Within r2SCAN+SOC, a (001) slab of WCr2 (thickness t ≈ 13 Å) (remark: doubtful) is found to have a mean density of states in a window of roughly ±0.2 eV centred on E_F of 0.543 states/eV per atom, a largest single-site spin moment (m_max) of 2.622 Bohr magnetons and a maximum absolute m_orb over all atomic sites of 0.035 Bohr magnetons.
Within PBEsol+SOC, tetragonal TbZrSb [I4/mmm] is found to have a mean density of states in a window of roughly ±0.2 eV centred on E_F of 3.341 states/eV per atom, a largest single-site spin moment (m_max) of 5.735 Bohr magnetons and a maximum absolute m_orb over all atomic sites of 1.829 Bohr magnetons. As measured, it has an ordered moment of 5.6 μB (powder, for Tb, 2 K, neutron diffraction).
The (110) surface plane of tetragonal IrCo2Al [P4/mmm] (film thickness 9.2 Å) was studied in GGA-PBEsol, where its mean density of states in a window of roughly ±0.2 eV centred on E_F equals 1.336 states/eV per atom, its near-E_F spin polarization equals -9.71 % and its largest single-site spin moment (m_max) equals 0.783 Bohr magnetons.
Within DFT-LDA, the (11-20) surface plane of rhombohedral AgCrTe2 [R-3m] (film thickness 7.9 Å) (remark: doubtful) is found to have a mean density of states in a window of roughly ±0.2 eV centred on E_F of 0.220 states/eV per atom.
Within HSE06 hybrid DFT, cubic NbFeIrAl [F-43m] (remark: doubtful: the run may have ended in a false, metastable or unconverged electronic or spin state) is found to have a mean density of states in a window of roughly ±0.2 eV centred on E_F of 0.775 states/eV per atom, a near-E_F spin polarization of -16.07 % and a largest single-site spin moment (m_max) of 2.905 Bohr magnetons.
The (11-20) surface of Sn3Ge4C [P3m1] (10.1 Å film) was studied in HSE06 hybrid DFT, where its mean density of states in a window of roughly ±0.2 eV centred on E_F equals 0.217 states/eV per atom.
The (101) surface plane of Ruddlesden-Popper Sr3Fe2O6 (film thickness 11.2 Å) was studied in r2SCAN+rVV10 (remark: not the ground state), where its mean density of states in a window of roughly ±0.2 eV centred on E_F equals 0.146 states/eV per atom, its near-E_F spin polarization equals -43.81 % and its largest single-site spin moment (m_max) equals 3.773 Bohr magnetons.
Within HSE12s, a (10-10) film of Ca2Au6Sb (about 11 Å thick (on the ordered crystal's own axes), with Pt for the outermost Au) is found to have a mean density of states in a window of roughly ±0.2 eV centred on E_F of 0.298 states/eV per atom.
Within r2SCAN meta-GGA, the (110) surface plane of cubic AuCuSi [F-43m] (film thickness 10.1 Å) (remark: doubtful) is found to have a mean density of states in a window of roughly ±0.2 eV centred on E_F of 0.383 states/eV per atom.
Within r2SCAN meta-GGA, a (100) slab of BaGa3Al (thickness t ≈ 11 Å) (remark: doubtful) is found to have a mean density of states in a window of roughly ±0.2 eV centred on E_F of 0.454 states/eV per atom.
Within HSE06 hybrid DFT, a (001) slab of Ca2PtAs2 (approximately 10 Å thick, indexed in the unit cell of the ordered structure) is found to have a mean density of states in a window of roughly ±0.2 eV centred on E_F of 0.419 states/eV per atom.
W3Ag [Immm] was studied in r2SCAN meta-GGA, where its mean density of states in a window of roughly ±0.2 eV centred on E_F equals 0.620 states/eV per atom and its average Fermi velocity equals 4.258 10⁵ m/s.
Within GGA-PBEsol, D1a MoNi4 is found to have a mean density of states in a window of roughly ±0.2 eV centred on E_F of 1.030 states/eV per atom.
Within HSE06 hybrid DFT, the (100) surface plane of orthorhombic Pd3InSn2 [Cmcm] (film thickness 12.2 Å) is found to have a mean density of states in a window of roughly ±0.2 eV centred on E_F of 0.394 states/eV per atom.
The (10-10) surface plane of trigonal La3ZnIn2 [P-3m1] (film thickness 4.7 Å) was studied in HSE06 hybrid DFT, where its mean density of states in a window of roughly ±0.2 eV centred on E_F equals 0.815 states/eV per atom.
rhombohedral HfZr2MoC4 [R3m] was studied in HSE06 hybrid DFT, where its mean density of states in a window of roughly ±0.2 eV centred on E_F equals 0.171 states/eV per atom.